Mo<sub>2</sub>PtAg (space group Pmm2), -1.2% uniaxial strain along [010]; DFT (LDA); cell parameter a: 2.703 angstrom; lattice constant b: 4.432 angstrom; c lattice constant: 4.978 angstrom; density: 13.78 g cm⁻³; mean nearest-neighbor separation: 2.693 angstrom; shortest Ag–neighbor distance in the first coordination shell: 2.703 angstrom
potassium lutetium sulfide (space group R-3m), at 1 GPa; DFT-PBE; cell parameter a: 3.950 angstrom; c lattice constant: 21.89 angstrom; density: 4.685 g cm⁻³; mean nearest-neighbor separation: 2.822 angstrom; shortest Lu–neighbor distance in the first coordination shell: 2.710 angstrom; maximum first-shell bond length around lutetium: 2.710 angstrom; vs experiment: KLuS2 (α-NaFeO2 type, R-3m) at ambient pressure: a = 3.947, c = 21.79 Å (X-ray diffraction)
TiV<sub>3</sub>O<sub>8</sub> (space group Cm); DFT-r2SCAN; cell parameter a: 12.03 angstrom; lattice constant b: 3.708 angstrom; c lattice constant: 6.435 angstrom; density: 3.973 g cm⁻³; mean nearest-neighbor separation: 1.816 angstrom; conventional unit-cell parameter β: 106.8 degrees
YInAlN<sub>3</sub> (space group P4mm), at 6 GPa; DFT-PBEsol; cell parameter a: 3.258 angstrom; c lattice constant: 13.22 angstrom; density: 6.454 g cm⁻³; mean nearest-neighbor separation: 2.123 angstrom; shortest N–neighbor distance in the first coordination shell: 2.018 angstrom; maximum first-shell bond length around nitrogen: 2.560 angstrom
magnesium chromate (space group Cmcm); DFT-PBEsol; cell parameter a: 5.474 angstrom; lattice constant b: 8.330 angstrom; c lattice constant: 6.361 angstrom; density: 3.212 g cm⁻³; mean nearest-neighbor separation: 1.713 angstrom; shortest Mg–neighbor distance in the first coordination shell: 2.068 angstrom; vs experiment: a = 5.497, b = 8.368, c = 6.147 Å (diffraction, on the paper's own axes)
ScNbNi<sub>2</sub> (space group Pm); DFT-PBE; cell parameter a: 3.053 angstrom; lattice constant b: 4.141 angstrom; c lattice constant: 5.085 angstrom; density: 6.895 g cm⁻³; mean nearest-neighbor separation: 2.620 angstrom; conventional unit-cell parameter β: 107.0 degrees
Ti<sub>2</sub>NbTaSi<sub>4</sub> (space group Pmmm), -0.8% biaxial strain in the (010) plane; DFT-PBE; cell parameter a: 3.548 angstrom; lattice constant b: 4.582 angstrom; c lattice constant: 7.478 angstrom; density: 6.583 g cm⁻³; mean nearest-neighbor separation: 2.559 angstrom; shortest Si–neighbor distance in the first coordination shell: 2.541 angstrom
selenium (space group P3<sub>1</sub>21); PBE+D3(BJ); cell parameter a: 4.040 angstrom; c lattice constant: 5.135 angstrom; density: 5.420 g cm⁻³; mean nearest-neighbor separation: 2.445 angstrom; shortest interatomic distance involving Se: 2.445 angstrom; vs experiment: a = 4.364, c = 4.959 Å (gray, hexagonal), density 4.8 g/cm³ (hexagonal-rhombohedral, gray)
TiSi<sub>2</sub>C<sub>3</sub> (space group P6<sub>3</sub>mc); DFT-PBEsol; cell parameter a: 3.139 angstrom; c lattice constant: 15.70 angstrom; density: 3.472 g cm⁻³; mean nearest-neighbor separation: 1.911 angstrom
CdZn2O3 (space group Cm), +3.6% biaxial strain in the (001) plane; DFT-PBEsol; cell parameter a: 17.98 angstrom; lattice constant b: 3.434 angstrom; c lattice constant: 5.688 angstrom; density: 5.881 g cm⁻³; mean nearest-neighbor separation: 2.018 angstrom; shortest O–neighbor distance in the first coordination shell: 1.946 angstrom
Cs<sub>2</sub>LiCoF<sub>6</sub> (space group R-3m); DFT-PBEsol; cell parameter a: 6.096 angstrom; c lattice constant: 28.94 angstrom; density: 4.767 g cm⁻³; mean nearest-neighbor separation: 2.177 angstrom; shortest Cs–neighbor distance in the first coordination shell: 3.015 angstrom; maximum first-shell bond length around cesium: 3.112 angstrom
Y<sub>2</sub>Sc<sub>5</sub>GaN<sub>8</sub> (space group P4/mmm), -1% biaxial strain in the (001) plane; DFT-PBEsol; cell parameter a: 4.542 angstrom; c lattice constant: 9.051 angstrom; density: 5.196 g cm⁻³; mean nearest-neighbor separation: 2.222 angstrom; shortest Sc–neighbor distance in the first coordination shell: 2.202 angstrom; maximum first-shell bond length around scandium: 2.291 angstrom
LuIn<sub>2</sub>Bi<sub>2</sub>As (space group P-6m2), at 0.5 GPa; DFT (LDA); cell parameter a: 4.671 angstrom; c lattice constant: 10.85 angstrom; density: 7.273 g cm⁻³; mean nearest-neighbor separation: 2.725 angstrom; shortest As–neighbor distance in the first coordination shell: 2.648 angstrom; maximum first-shell bond length around arsenic: 2.697 angstrom
In3AlP2As2 (space group Pmm2), -1.5% biaxial strain in the (001) plane; DFT-PBE; cell parameter a: 4.135 angstrom; lattice constant b: 4.150 angstrom; c lattice constant: 12.11 angstrom; density: 4.661 g cm⁻³; mean nearest-neighbor separation: 2.533 angstrom; shortest In–neighbor distance in the first coordination shell: 2.568 angstrom
ordered Ge<sub>0.5</sub>Si<sub>0.5</sub>O<sub>2</sub> (space group P2<sub>1</sub>), +1.5% uniaxial strain along [100]; DFT-PBEsol; cell parameter a: 5.074 angstrom; lattice constant b: 5.036 angstrom; c lattice constant: 7.032 angstrom; density: 3.044 g cm⁻³; mean nearest-neighbor separation: 1.665 angstrom; shortest O–neighbor distance in the first coordination shell: 1.620 angstrom
KBiTi<sub>2</sub>O<sub>6</sub> (space group Amm2), at 8 GPa; DFT-PBEsol; cell parameter a: 7.695 angstrom; lattice constant b: 5.427 angstrom; c lattice constant: 5.509 angstrom; density: 6.348 g cm⁻³; mean nearest-neighbor separation: 1.991 angstrom; mean Ti-site bond distance (CN = 6): 1.943 angstrom; vs experiment: K0.5Bi0.5TiO3 (alloy, tetragonal, P4mm) at ambient pressure: density 5.77 g/cm³ (ceramic, 298 K, X-ray density, powder XRD Rietveld)